Computed values

## cubic trivanadium silicide
PBEsol results
polycrystalline Poisson's ratio ν (Hill average): 0.406
polycrystalline P-wave velocity: 6.659 km s⁻¹
vt (polycrystal): 2.651 km s⁻¹
Debye temperature derived from elastic moduli: 384.5 K
observed: Poisson's ratio = 0.298, longitudinal speed of sound = 7.116 km/s (ultrasonic), transverse speed of sound = 3.819 km/s (ultrasonic), Debye temperature = 330 K